DFT results

| Compound | Symmetry | Case | experimental value | Functional | Remark | Calculated band gap [eV] |
|---|---|---|---|---|---|---|
| Bi5SbS4Te5 | P3m1 | -1% biaxial strain in the (0001) plane | - | HSE06+D3 | - | 0.53 |
| ZrFe5B2 | Immm | NM calculation | - | DFT-LDA | - | 0.00 |
| Sn2Cd3Se2Te3 | R-3m | - | - | HSE | - | 0.00 |
| Pb5HgSeTe5 | P3m1 | - | - | GGA-PBEsol | - | 0.35 |
| Ge2Bi2S5 | P-3m1 | +1.2% biaxial strain in the (0001) plane | - | HSE | - | 0.91 |
| Cd6BeS3Te4 | R3m | under 8 GPa pressure | - | GGA-PBEsol | doubtful: the gap is so narrow that the bands may be crossed or inverted | 0.06 |
| KMgCuS2 | P2/c | - | - | DD-PBE0 | - | 4.13 |
| W2Ru5Pt | Amm2 | - | - | HSE | - | 0.00 |
| Hf4MoC2N3 | I4mm | - | - | HSE | - | 0.00 |
| Sc3IrCu2Al3 | P-62m | - | - | WC | - | 0.00 |
| MgPbHg2Te4 | I-42m | - | - | DFT-LDA | doubtful: the gap is so narrow that the bands may be crossed or inverted | 0.14 |
| ZrPd | P4/nmm | - | - | HSE | - | 0.00 |
| KNa2Bi | Pmmn | - | - | HSE12s | - | 0.32 |
| YCoNi3Sn6 | Cm | -3% equibiaxial strain in (001), other strain components zero | - | GGA-PBEsol | - | 0.00 |
| KLaS2 (potassium lanthanum sulfide) | R-3m | - | KLaS2 (R-3m): band gap = 3.82 eV (doped, band edge in photoluminescence excitation) | DSH | - | 4.28 |
| BeGa2Te4 | I-4 | (001) in-plane biaxial strain of +2% | - | GGA-PBEsol | - | 0.82 |